Calculations on t-HfO2 with WC yield a Voigt–Reuss–Hill shear modulus of 65.65 GPa, a modulus of elasticity (Hill average) of 178.1 GPa, a C11 of 398.3 GPa, a C12 of 249.2 GPa and a C13 of 73.53 GPa. Experimentally, HfO2 (P21/c) has a shear modulus of 109.2 GPa (powder, sonic resonance at room temperature). Experimentally, HfO2 (monoclinic, P21/c) has a Young's modulus of 246 GPa (ceramic, 298 K).
With PET-OMat-S (machine-learned potential), we obtain for molybdenum aluminum carbide (Mo4AlC3) [P63/mmc, hexagonal] a Voigt–Reuss–Hill shear modulus of 116.1 GPa, a modulus of elasticity (Hill average) of 294.7 GPa, a C11 of 358.0 GPa, a C12 of 125.3 GPa, a C13 of 146.4 GPa and a C33 of 365.3 GPa.